At the SevenNet-l3i5 (machine-learned potential) level, Sn2PbCaO6 (P4mm) (remark: without LO-TO splitting) shows a highest zone-center phonon frequency of 677 cm-1. At the DFT (PBE) level, VF2 (P42/mnm) (+1% biaxial strain in the (001) plane, other dimensions held) (remark: without LO-TO splitting) shows a highest zone-center phonon frequency of 438 cm-1. Experiment gives unstrained MoP (P-6m2) a highest zone-centre phonon of 409 cm⁻¹ (single crystal, Raman at room temperature). According to DFT (PBEsol), WC-type MoP (-2.4% strain along [0001], no Poisson relaxation) (remark: without LO-TO splitting) has a highest zone-center phonon frequency of 432 cm-1. At the WC level, cubic WO3 ([001] axis strained uniaxially by +1.6%) (remark: without LO-TO splitting) shows a highest zone-center phonon frequency of 599 cm-1. According to EAM (force field), Al5Ag3 (Amm2) (remark: without LO-TO splitting) has a highest zone-center phonon frequency of 271 cm-1. At the DFT (PBEsol) level, ordered BaS0.5Te0.5 (R-3m) (+1.5% biaxial (0001) strain at constant perpendicular cell length) (remark: without LO-TO splitting) shows a highest zone-center phonon frequency of 162 cm-1. At the PET-OMat-S (machine-learned potential) level, MnLi2N2 (P-3m1) (remark: without LO-TO splitting) shows a highest zone-center phonon frequency of 670 cm-1. At the SevenNet-0 (machine-learned potential) level, AlSc3O6 (R3) (remark: without LO-TO splitting) shows a highest zone-center phonon frequency of 643 cm-1.